DFT results

| Formula | Space group | experimental value | Functional | Remark | Formation energy per atom [eV atom⁻¹] |
|---|---|---|---|---|---|
| orthorhombic TiCu3Al8 | No. 21 | - | PET-OMat-S (machine-learned potential) | - | -0.1 |
| trigonal Cd4S3Se | No. 156 | - | PBE+D3(BJ) | doubtful: it includes the strain energy of another functional's geometry | -0.6 |
| rhombohedral InAlS3 | No. 148 | - | PBEsol | - | -0.8 |
| GeScInTe4 | I-4m2 | - | PET-MAD-S 1.6 (machine-learned potential) | - | -0.6 |
| In3AlGa2As6 | P31m | - | r2SCAN | - | -0.4 |
| cristobalite-like GeSe2 | I-42d | GeSe2 (P21/c): formation enthalpy -102 kJ/mol, or -0.353 eV per atom (by combustion calorimetry in fluorine) | rev-vdW-DF2 | - | -0.2 |
| monoclinic Ge2Bi2S2Te3 | No. 8 | - | PBE | - | -0.1 |
| orthorhombic PbCdSTe | No. 59 | - | PET-OMAD-S (machine-learned potential) | - | -0.4 |
| fluorite-type bismuth tetroxide | - | - | WC | doubtful: it includes the strain energy of another functional's geometry | -0.9 |
| rock-salt InN | Fm-3m | InN (P63mc): formation enthalpy -4.8 kcal/mol (298 K) | r2SCAN | doubtful: it includes the strain energy of another functional's geometry | 0.1 |
| tetragonal BaSrHf2O6 | No. 123 | - | PBE | - | -3.3 |
| hexagonal TiTa | No. 187 | - | PET-OMAD-S (machine-learned potential) | - | 0.1 |